Formula & Symmetry & Case & Method & Remark & Result & lab value \\
\hline
(100)-oriented ordered Si$_{0.5}$Ge$_{0.5}$O$_2$ surface & Cmmm & 9.2 Å thick film & revPBE & - & ionization energy 7.59 eV & - \\
Al$_5$As$_4$GaSb$_2$ & Cm & - & PBE & - & energy of formation -0.35 eV/atom & - \\
Sr3Sc2S6 & I4/mmm & - & PBEsol & - & calculated band gap 1.05 eV & - \\
(100)-oriented O$_6$SnSr$_2$Ti surface & I4/m & 11.2 Å thick film & LDA & - & ionization energy 6.59 eV & - \\
AlCo & P-6m2 & (11-20) surface, 8.1 Å film & PBE & - & calculated band gap 0.00 eV & bulk AlCo (Pm-3m): band gap 0 eV (metallic, no gap) \\
ordered Sn$_{0.75}$Ge$_{0.25}$O$_2$ & Pmmm & neutral O monovacancy (VO) (site 3 of 4), simulation box of 24 atoms & HSE06@PBE & - & calculated widest gap near the Fermi level 1.508 eV; calculated gap between filled and empty levels 1.508 eV & - \\
ZrSeTe & P3m1 & sheet, 4 layers & PBE & doubtful & work function 4.90 eV & - \\
InSe (indium monoselenide) & R3m & two-dimensional crystal, 1L & HSE06+D3(BJ) & - & electron affinity 4.02 eV & InSe (layered, R3m): electron affinity 4.45 eV (few layers) \\